InP [I4/m], at 0.5 GPa
functional: PBEsol
volume: 21.0 Å³/atom
measured: InP (F-43m) at ambient pressure: volume = 25.41 Å³/atom (diffraction)

Sc₆Sn₂C [Fm3̄m]
functional: HSE12
bulk modulus: 84 GPa

LaYPt₂ [Amm2]
functional: r2SCAN
formation energy: -1.30 eV/atom

BaAlCu₂ [R3m]
functional: HSE06
remark: without LO-TO splitting
highest zone-center phonon: 264 cm-1